Calculated properties

Calculations on ZrPtSi in Pnma with r2SCAN meta-GGA yield a formation energy per atom of -1.2 eV per atom.

Experimentally, CaSiO3 (P-1) has a static permittivity of 6.57 (wollastonite, 60 Hz, 250 mesh powder in liquid, powder in dielectric liquid). Calculations on wollastonite (monocalcium silicate) in P-1 with r2SCAN meta-GGA yield an ε(0) of 7.

Calculations on GePb3Se5Sr in Cm with r2SCAN+rVV10 yield a calculated density of 6.96 g/cm^3, a formation energy with respect to competing phases of 59 meV per atom and a cohesion energy of 3.76 eV per atom.

Calculations on CrIn3O6 in R3 with r2SCAN+U yield a largest atomic magnetic moment of 2.50 μB, a magnetization of 0.28 T and an energy by which FM order is favored over the best competing order of 7 meV per magnetic atom.

With DFT (PBEsol), we obtain for In2La5Y in I4/mmm a net magnetic moment μ of 0.0 Bohr magnetons per atom.

Calculations on RaAuH2 in I4/mcm with phonons alone in PBEsol, at 300 K yield a 300 K mean free path of conduction electrons of 5.9 nm.

With isotropic Eliashberg theory in r2SCAN, we obtain for Bi3Ir2NiZr3 in Imm2 an isotropic Eliashberg Tc (r2SCAN) of 0.2 K.

With r2SCAN with independent particles and HSE06's gap, at 589 nm, we obtain for F8Hg3MoO2Ti in P2_1 a refractive-index anisotropy Δn at 589 nm (when below the direct energy gap) of 0.599 and a refractive index n at 589 nm (below the direct band gap) of 2.13.

Calculations on Zr2N2IBr in Pmm2 with r2SCAN+D4 yield an electron effective mass m* of 0.50 m_0.

Calculations on cubic GeTe in Fm-3m with r2SCAN meta-GGA yield a calculated Kane energy EP of the lowest direct interband transition of 13.01 eV.

With r2SCAN meta-GGA, we obtain for Sr2CuO2Cl in R-3m a calculated density of 3.99 g/cm^3, a formation energy with respect to competing phases of -1 meV per atom and a cohesion energy of 4.80 eV per atom.

Calculations on arsenopyrite-type RuSbTe in P2_1/c (temperature: 300) with r2SCAN meta-GGA yield a r2SCAN Boltzmann-transport lattice thermal conductivity κl along the best-conducting direction at 300 K of 18.86 W m⁻¹ K⁻¹, a lowest directional κL at 300 K (r2SCAN) of 16.59 W m⁻¹ K⁻¹, a maximum-to-minimum directional phonon thermal conductivity ratio at 300 K from the r²SCAN functional of 1.1, an average LTC at 300 K excluding isotope scattering, from r2SCAN Boltzmann transport calculations of 18.77 W m⁻¹ K⁻¹, a mean fractional phonon linewidth ⟨Γ/ω⟩ at T = 300 K from r²SCAN of 0.2 % and a four-phonon contribution to the total scattering rate of heat-carrying phonons at 300 K (BTE, r2SCAN) of 3 %.

Calculations on CdPPd5 in P4/mmm with r2SCAN meta-GGA yield a net magnetic moment μ of 0.0 Bohr magnetons per atom.

With r2SCAN meta-GGA, we obtain for Al2HfMgN4 in R-3m a formation energy per atom of -1.5 eV per atom.

With r2SCAN meta-GGA, we obtain for Ir2Si2Y in P4/nmm a formation energy per atom of -1.1 eV per atom.

With rev-vdW-DF2, we obtain for BiGeI in R-3m a calculated density of 6.32 g/cm^3, a formation energy with respect to competing phases of 133 meV per atom and a total density of states (TDOS) at EF of 0.11 per eV per atom.

With r2SCAN+rVV10, we obtain for CrB-type LaGa in Cmcm (remark: the magnetic order is undecided) a net magnetic moment μ of 0.1 Bohr magnetons per atom.

Calculations on BaH6IrTl in F-43m with HSE06 hybrid DFT yield a calculated energy gap of 2.7 eV.

With r2SCAN+rVV10, we obtain for AlB in P6_3/mmc a calculated density of 2.98 g/cm^3, a formation energy with respect to competing phases of 61 meV per atom, a cohesion energy of 5.01 eV per atom and a total density of states (TDOS) at EF of 0.19 per eV per atom.

With HSE06+D3, we obtain for stibioclaudetite (AsO3Sb) an ε(0) of 13.

As measured, Ba2In2O5 (Ima2) has an optical gap of 2.94 eV (at an unstated temperature, by diffuse reflectance spectroscopy, on a polycrystal). With r2SCAN meta-GGA, we obtain for Ba2In2O5 in Ima2 a calculated energy gap of 1.4 eV.

With r2SCAN meta-GGA, we obtain for NbO5TeTl in Cc a r2SCAN electronic dielectric constant of 4.99.

With r2SCAN+U, we obtain for LiNi2MnO4 in Cmmm a largest atomic magnetic moment of 3.36 μB, a magnetization of 0.00 T and an energy by which FM order is favored over the best competing order of -92 meV per magnetic atom.

With anisotropic Eliashberg theory in PBEsol, we obtain for WC-type ruthenium monoboride an anisotropic Eliashberg Tc of 0.0 K.